Calculated properties

At the PBEsol level, a Cl-for-F substitution (Cl_F) in NiCrF6 in #148 (1 in 24) shows a substitution energy of 2.4 eV.

According to HSE06, BiMoF6 in #148 has a calculated widest gap near the Fermi level of 3.458 eV, a calculated gap between filled and empty levels of 3.458 eV and a largest spin moment on one atom of 2.014 μB.

According to HSE06, the (1 1 0) surface plane of SnPd2Pt2 in #12 (10.2 Å film) has a calculated band gap of 0.0 eV.

According to r2SCAN, a neutral Te-on-Si antisite (Te_Si) (site 1 of 2) in La5Si2Te in #69 (32-atom cell, from the pure elements) (remark: doubtful: this method may have relaxed the cell to another structure than the given one) has a formation energy of -1.4 eV.

According to r²SCAN+SOC, a neutral S monovacancy (V_S) in YLaSeS in #160 (28-atom cell, from the pure elements) has a formation energy of 5.1 eV.

According to HSE06, TaLaO4 in #88 has a volume of 14 Å³ per atom. When TaLaO4 (Cmc21) is measured, the volume is 13.61 Å³/atom (diffraction).

At the r2SCAN level, Mg2Ge2Se3Te3 in #8 shows a formation energy of -0.4 eV per atom.

According to PET-OMAD-S (machine-learned potential), Mg8Pd2Ag4SnSi in C2/m has a volume of 18 Å³ per atom.

At the BEEF-vdW level, ScClI2 in C2/m shows a hole mass (harmonic mean over directions) of 0.856 m_e.

According to r2SCAN, RuHfSc4 in #123 has a lattice constant a of 3.231 Å and a lattice constant c of 12.59 Å.

According to r2SCAN, ZnRhSr in #62 has a formation energy of -0.4 eV per atom.

According to PET-OMat-S (machine-learned potential), a Mo-for-Cr substitution (Mo_Cr) (site 1 of 2) in Cr2Nb2HfN5 in #160 (1 in 8) has a substitution energy of 0.4 eV.